We ran r2SCAN on RbW3O9 (P6/mmm) and found that its volume is 13.9 Å³ per atom. In the lab, RbW3O9 (P63/mcm) shows a volume of 13.80 Å³/atom (diffraction). We ran rev-vdW-DF2 on sulfuryl chloride (Fdd2) and found that its volume is 21.6 Å³ per atom. We ran r2SCAN on rubidium hexafluorobismuthate (R3̄) and found that its volume is 16.7 Å³ per atom. As measured, it has a volume of 16.93 Å³/atom (diffraction). We ran r2SCAN on CuZn2AlS4 (I-4) and found that its volume is 18.9 Å³ per atom.